formula, symmetry, system, theory, remark, result, lab value
GaInMgO4, "R3m, #160", "substitutional Cd on the In site (Cd_In), 1 of 4 replaced", DFT (PBEsol), -, total magnetization of the cell 1 μ_B; largest atomic spin magnetic moment 0.150 μ_B, -
O8Si3Sn, "P2, #3", -, PBE+D3, -, electron effective mass 0.36 m_e, -
SrCeO3, P3m1, "(11-20) surface, 3.9 Å film", DFT (PBE), -, electron affinity χ 2.52 eV, -
CdS2Zn (11-20) surface, "R3m, #160", 6.0 Å thick film, WC, doubtful: it includes the strain energy of another functional's geometry, specific surface energy 0.51 J m-2, -
In2SSe, "P-3m1, #164", -, PET-OMat-S+D3(BJ) (machine-learned potential), without LO-TO splitting, highest phonon wavenumber at q = 0 (without LO–TO splitting) 276 cm-1, -
tetragonal strontium titanium oxide, "I4/mcm, #140", -, hybrid DFT (HSE06), -, calculated minimum vertical band gap 3.357 eV, "band gap = 3.26 eV (perovskite, single crystal, 3 K, optical absorption)"
Bi5SbTe9, "Cm, #8", "2D sheet, 1L nanosheet", PBE0@PBE, -, calculated energy band gap 1.83 eV, -
Be4Se3Te, "P-43m, #215", -, PBE+D3(BJ)+SOC, -, ΔE_mix vs. F-43m BeTe and F-43m BeSe 27.92 meV atom⁻¹, -
iridium, -, -, DFT (r2SCAN), -, density of electronic states g(E) within roughly 0.4 eV on either side of the Fermi level 0.923 states/eV per atom, -
CoO4Sb (100) surface, "I-4m2, #119", 5.9 Å thick film, MACE-MPA-0 (machine-learned potential), -, specific surface energy 0.70 J m-2, -
fcc calcium metal (110) surface, -, 13.5 Å thick film, DFT (PBEsol), -, density of electronic states g(E) within roughly 0.2 eV on either side of the Fermi level 1.394 states/eV per atom, -
Sc5InN6, P2/m, -, DFT (PBE), -, cell length a 5.575 angstrom; cell length b 3.223 angstrom; unit-cell edge length c 7.873 angstrom, -
CdS2Se4Zn5, "R3, #146", -, DFT (PBE), doubtful: it includes the strain energy of another functional's geometry, ΔE_mix vs. R3 Cd3SSe2 and R3 Zn3SSe2 13.9 meV atom⁻¹, -
AgAl4Co, "R-3m, #166", -, DFT (PBE), -, bulk modulus K 94 GPa, -
sodium lanthanum oxide, "R-3m, #166", "substitutional Zn on the Na site (Zn_Na), 1 of 7 replaced", DFT (PBEsol), -, largest atomic spin magnetic moment 0.230 μ_B, -
Cr2Tl, "I4/mmm, #139", "neutral Tl antisite on the Cr site (Tl_Cr), 27-atom host supercell, Tl-rich regime", DFT (r2SCAN), -, ΔE_f 3.65 eV, -
CdO2Pb, "P2_1/m, #11", -, HSE06@PBE, -, calculated minimum vertical band gap 1.809 eV, -
CdHgSe2 (110) surface, "Pmn2_1, #31", 11.4 Å thick film, DFT (r2SCAN), -, electron affinity χ 4.70 eV, -
pyrite-type palladium diselenide, -, -, WC, -, density of electronic states g(E) within roughly 0.4 eV on either side of the Fermi level 0.566 states/eV per atom, -
AsCd2Cl, "R3m, #160", -, PET-OMat-S (machine-learned potential), -, softest optical mode frequency at q = 0 (negative if unstable) 26.35 cm-1, -
NaLiCO3, C2/m, -, MACE-MPA-0+D3(BJ) (machine-learned potential), doubtful: the cell and its end members may not have kept one structure, ΔE_mix vs. C2/m Na2CO3 and C2/m Li2CO3 58.48 meV atom⁻¹, -
GeNbScSi (010) surface, "Pmc2_1, #26", 15.5 Å thick film, DFT (PBEsol), -, average nearest-neighbor distance ⟨d_NN⟩ 2.562 angstrom; film thickness (nucleus to nucleus) 14.71 angstrom; smallest interatomic separation 2.478 angstrom, -
TiAg3, Pm-3m, "Hf substituting for Ti, 25% Hf", DFT (PBEsol), -, spin polarization around the Fermi energy 36.77 %; largest atomic spin magnetic moment 1.300 μ_B, -
Cu2InO4Sc, "C2/m, #12", "substitutional F on the O site (F_O) (site 1 of 2), -0.75% biaxial strain in the (001) plane (indexed on the ordered cell), 1 in 16", DFT (r2SCAN), -, calculated largest eigenvalue gap in the neighborhood of the Fermi level 0.987 eV; calculated energy gap between occupied and unoccupied states 0.000 eV, -